crystal; symmetry; method; remark; result; lab value
Zn2PdTi3; #99; r2SCAN; metallic, and in good metals electrons carry most of the heat; "B/G ratio 2.24; longitudinal speed of sound 5.66 km/s; v_t 2.99 km/s; average speed of sound 3.35 km/s; Debye temperature 400 K; minimum lattice thermal conductivity κ_min 1.0 W/(m·K)"; -
C14H8Br2; #4; r2SCAN+rVV10; -; electron band mass 5.90 m_0; -
AuSr2Ge2Si; #69; r2SCAN; -; "mean Sr Bader volume 19.6 Å³; mean Au Bader volume 30.4 Å³; mean Ge Bader volume 26.7 Å³; mean Si Bader volume 24.0 Å³"; -
Ga2Te5; Cc; HSE06; -; "calculated minimum direct band gap 1.34 eV; calculated energy gap including spin-orbit interaction 1.15 eV"; Ga2Te5 (I4/m): smallest direct gap 1.36 eV (film, optical absorption corrected for scattering)
PbCsSbBr6; #149; r2SCAN with spin–orbit coupling; -; SOC-corrected r2SCAN band gap 2.74 eV; -
Os3Sn15O14; #8; r2SCAN; -; "number of electrons in occupied 5s states per Sn atom 1.2; occupied Sn 5s band centre relative to the VBM -6.08 eV; number of electrons in occupied 5p states per Sn atom 1.6; occupied Sn 5p band centre relative to the VBM -3.42 eV; number of electrons in occupied 5d states per Os atom 7.4; occupied Os 5d band centre relative to the VBM -1.51 eV"; -
CsBaO4; #141; HSE06; -; calculated E_gap 0.00 eV; -
Cd4GeSe6; #9; HSE06; -; "calculated minimum direct band gap 1.66 eV; calculated energy gap including spin-orbit interaction 1.60 eV"; band gap 1.77 eV (single crystal, direct, photocurrent quantum yield spectra)
ZnPd6Ta; #123; r2SCAN; -; "nearest-neighbour Pd–Pd distance 2.74 Å; shortest Ta–Pd bond length 2.74 Å; shortest Pd–Zn bond length 2.77 Å"; -
Ga6Pt7Mg4; #229; r2SCAN; -; "interband contribution to ε_2 at 0.5 eV 69; interband contribution to ε_2 at 0.75 eV 42; interband contribution to ε_2 at 1 eV 40; interband contribution to ε_2 at 1.25 eV 30; interband contribution to ε_2 at 1.5 eV 14; interband contribution to ε_2 at 2 eV 14"; -
Ni8Nb; #139; r2SCAN; -; DOS at E_F 1.09 per eV per atom; -
B2 GaNi; -; r2SCAN; -; mean atomic volume 11.9 Å^3/atom; volume 12.09 Å³/atom (diffraction)